| compound | space group | system | functional | remark | result | measured |
|---|---|---|---|---|---|---|
| gamma′-Fe₃NiN | - | - | DFT (LDA) | doubtful | atomic volume 9.6 Å^3/atom | - |
| Ta-V-Re compound TaVRe | Imma, #74 | - | DFT-r2SCAN | - | density of electronic states g(E) within roughly 0.2 eV on either side of the Fermi level 0.771 states/eV per atom | - |
| InSb (indium antimonide) | - | uniaxially strained by +2.4% along [111] | PET-MAD-S 1.6 (machine-learned potential) | - | atomic volume 35.4 Å^3/atom | unstrained InSb (F-43m): volume = 34.12 Å³/atom (diffraction) |
| Sb2S3 | Pnma | - | PET-MAD-S 1.6+D3(BJ) (machine-learned potential) | - | ΔH_f -0.39 eV/atom | formation enthalpy = -36 kcal/mol (298 K) |
| SiGeO4 | P21 | +1.5% biaxial strain in the (001) plane | RPBE | - | theoretical E_g (direct) 4.383 eV | - |
| Mn₃CuV₄O₁₂ (manganese copper vanadium oxide) | R3̄, #148 | - | PBE+U | - | magnetic moment per atom 0.90 Bohr magnetons per atom | - |
| Ti-Cu-Al compound TiCuAl₂ | R3m, #160 | - | DFT-PBE | - | atomic volume 15.4 Å^3/atom | - |
| zinc-blende InN | - | - | DFT-PBE | - | density 6.629 g/cc; average nearest-neighbor distance ⟨d_NN⟩ 2.188 angstrom; a-axis lattice constant 5.054 angstrom; avg. NN distance at the In site (4 neighbors) 2.188 angstrom | density = 6.97 g/cm³ (cubic, X-ray), a = 4.98 Å (3C, 298 K) |
| InGaAlSb₃ (indium gallium aluminum antimonide) | P3m1, #156 | +1.5% isotropic strain within the (0001) plane | AM05 | - | E_strained − E_unstrained 3.798 meV atom⁻¹; half-trace of the in-plane stress tensor (compression negative) 1.429 GPa | - |
| ErCo4Si | P-6m2 | - | MACE-MPA-0 (machine-learned potential) | - | Hill shear modulus 61.64 GPa; Hill-averaged Young's modulus 163.7 GPa; elastic stiffness c11 222.4 GPa; elastic stiffness c12 113.8 GPa; elastic stiffness c13 124.6 GPa; elastic stiffness c33 263.3 GPa | - |
| Ga₄TeSeS₂ | P3m1, #156 | - | PBE+D3(BJ) | - | softest optical mode frequency at q = 0 (negative if unstable) 21.32 1/cm | - |
| La-Zn compound LaZn | Pm3̄m, #221 | - | WC | - | atomic volume 25.2 Å^3/atom | volume = 26.37 Å³/atom (diffraction) |